Simulation summary

Calculations on Mg2CdS2Te (Cmc2_1, orthorhombic) ((001) in-plane biaxial strain of +1.5%) with HSE06 yield a cell length a of 12.97 angstrom, a unit cell dimension b of 7.395 angstrom, a unit-cell edge length c of 6.747 angstrom, a ρ of 3.620 g/cc, a mean nearest-neighbour distance of 2.546 angstrom and a min. Te–1NN distance of 2.808 angstrom.
With r2SCAN, we obtain for Y3NiLiCuAl3 (P-62c, hexagonal) ((0001) in-plane biaxial strain of +1.6%) a cell length a of 7.141 angstrom, a unit-cell edge length c of 8.025 angstrom, a ρ of 4.468 g/cc, a mean nearest-neighbour distance of 2.738 angstrom, a min. Cu–1NN distance of 2.832 angstrom and a largest Cu–ligand distance in the first coordination shell of 2.955 angstrom.
With r2SCAN, we obtain for Cr4Al3 (I4/mmm, tetragonal) ((001) in-plane biaxial strain of -1.6%) (remark: doubtful) a cell length a of 2.945 angstrom, a unit-cell edge length c of 21.23 angstrom, a ρ of 5.212 g/cc, a mean nearest-neighbour distance of 2.521 angstrom, a min. Al–1NN distance of 2.561 angstrom and a largest Al–ligand distance in the first coordination shell of 3.281 angstrom.
Calculations on C40H60N2O6 (P-1, triclinic) (at 1 GPa) with rVV10 yield a cell length a of 4.796 angstrom, a unit cell dimension b of 10.43 angstrom, a unit-cell edge length c of 16.32 angstrom, a ρ of 1.372 g/cc, a mean nearest-neighbour distance of 1.128 angstrom and a min. N–1NN distance of 1.366 angstrom. When C40H60N2O6 (P-1) is measured, a = 5.097, b = 10.746, c = 16.604 Å (single crystal, 120 K, single-crystal X-ray diffraction, on the paper's own axes).